Computed values

Ta5Au (space group Cmmm), dilute Ru solute | DFT-r2SCAN | enthalpy of solution of Ru: -1.38 eV | heat of solution of ruthenium at its solubility limit: -0.10 eV | change in supercell volume due to one Ru atom: -3.5 Å3
NiTe (space group P4/nmm) | r2SCAN+rVV10 | mean atomic volume: 21 Å³ per atom; vs observed: NiTe (P63/mmc): volume = 18.45 Å³/atom (diffraction)